DFT results

Calculations on MgSnO$_2$ (space group P4mm) with rev-vdW-DF2 yield a theoretical energy band gap of 1.79 eV.
With GW (G0W0 from PBE), we obtain for MoSSe (space group P6$_3$mc) (+0.8% biaxial strain in the (0001) plane) (remark: doubtful) a theoretical energy band gap of 1.03 eV. Measurements on MoSSe (P3m1) find an optical gap of 1.78 eV (film, 1 layer, 0 K, photoluminescence of the neutral exciton).
With vdW-DF-C09, we obtain for Ir$_2$AgCuAl$_{12}$ (space group P3m1) (at 10 GPa) a theoretical energy band gap of 0.00 eV.
Calculations on Cr$_3$Co$_3$Bi$_2$ (space group P$\bar{6}$m2) with LDA yield a theoretical energy band gap of 0.00 eV.
Calculations on Ta$_2$O$_5$ (space group Pmm2) (+1% uniaxial strain along [001], other dimensions held) with GGA-PBEsol yield a theoretical energy band gap of 1.98 eV. When unstrained Ta2O5 (phase not stated) is measured, the band gap is 4.0 eV (approximate).
With GGA-PBE, we obtain for wurtzite InAs (space group P6$_3$mc) (at 0.5 GPa) a theoretical energy band gap of 0.00 eV. Experimentally, InAs (wurtzite, P63mc) has a band gap of 0.44 eV (nanostructure, 300 K, polarized photocurrent spectroscopy).
With r²SCAN, we obtain for MoTaCSi (space group R3m) a theoretical energy band gap of 0.00 eV.
Calculations on LaYN2 (space group P4/mmm) with HSE06 yield a theoretical energy band gap of 0.54 eV.
With r²SCAN, we obtain for RbLuSbI (space group R3m) (at 4 GPa) a theoretical energy band gap of 1.46 eV.
With PBE0@PBE, we obtain for AlTaO$_4$ (space group P$\bar{4}$m2) (at 4.5 GPa) a theoretical energy band gap of 5.74 eV.
With HSE06@PBE, we obtain for ilmenite-type MgSnO$_3$ (at 5 GPa) a theoretical energy band gap of 4.69 eV. As measured, MgSnO3 (phase not stated) has an optical gap of 3.38 eV (film, direct allowed, spray-deposited from 1:1 Mg:Sn solution, annealed at 500 C, Tauc plot).
Calculations on CdZnSSe (space group Pmm2) (+2.25% biaxial strain in the (100) plane) with HSE06@PBE yield a theoretical energy band gap of 1.66 eV. When Cd0.5Zn0.5S0.5Se0.5 (wurtzite, P63mc) is measured, the band gap is 2.43 eV (film, 300 K, optical transmission).
With LDA, we obtain for an ultrathin sheet of MoReS$_4$ (-0.8% biaxial strain in its plane) a theoretical energy band gap of 0.00 eV.
With GW (G0W0 from PBE), we obtain for InBN$_2$ (space group P$\bar{4}$m2) (+1.5% uniaxial strain along [110], other dimensions held) a theoretical energy band gap of 1.29 eV.
Calculations on K2TiF6 (space group P-3m1) with r²SCAN yield a theoretical energy band gap of 5.48 eV.
With GGA-PBE, we obtain for monoclinic BaBiO$_3$ (space group C2/m) (+2.25% shear strain between [100] and [010]) (remark: doubtful: the gap is so narrow that the bands may be crossed or inverted) a theoretical energy band gap of 0.02 eV.
With GLLB-SC, we obtain for RbO$_3$I (space group R3m) a theoretical energy band gap of 4.51 eV. As measured, it has an optical gap of 4.0 eV (at an unstated temperature).
Calculations on MgIn$_2$N$_2$F$_2$ (space group F$\bar{4}$3m) with GGA-PBE yield a theoretical energy band gap of 0.00 eV.
With HSE06@PBE, we obtain for BeCd$_4$Zn$_3$Se$_8$ (space group Pm) a theoretical energy band gap of 1.96 eV.
Calculations on Mn$_6$FeNi$_7$ (space group P4/mmm) (-4.5% biaxial strain in the (001) plane) with GGA-PBE yield a theoretical energy band gap of 0.00 eV.
Calculations on InGa$_3$AlP$_5$ (space group R3m) with r²SCAN yield a theoretical energy band gap of 1.54 eV.
Calculations on Ge3Si (space group P3m1) with LDA (remark: doubtful: so small a gap may close between the k-points) yield a theoretical energy band gap of 0.08 eV.
Calculations on LiAlZr2O6 (space group Pmm2) with LAK yield a theoretical energy band gap of 2.83 eV.
Calculations on TaNbV2O10 (space group Pm) with r²SCAN yield a theoretical energy band gap of 1.95 eV.
With r²SCAN, we obtain for ZrCo6Ge3Si3 (space group P-6m2) (-0.8% uniaxial strain along [1-100]) a theoretical energy band gap of 0.00 eV.
Calculations on NbMoSe$_4$ (space group P$\bar{6}$m2) (+1.5% biaxial strain in the (0001) plane, other dimensions held) with GGA-PBEsol yield a theoretical energy band gap of 0.00 eV.
Calculations on MgCdZn8Se10 (space group P3m1) with HSE06@PBE yield a theoretical energy band gap of 1.87 eV.
With r²SCAN, we obtain for W$_5$Ge$_3$ (space group P6$_3$/mcm) (+0.5% biaxial strain in the (10-10) plane) a theoretical energy band gap of 0.00 eV.
Calculations on ScInN$_2$ (space group Cmmm) with B3LYP yield a theoretical energy band gap of 2.76 eV.
With HSE06@PBE, we obtain for Cs$_2$HgI$_4$ (space group P2$_1$) a theoretical energy band gap of 2.95 eV.
With mBJ, we obtain for Ca$_2$BiTaO$_6$ (space group Pmm2) a theoretical energy band gap of 2.91 eV.
With LDA, we obtain for W2Mo2S3Se5 (space group Pm) (-2.4% biaxial strain in the (001) plane) a theoretical energy band gap of 0.76 eV.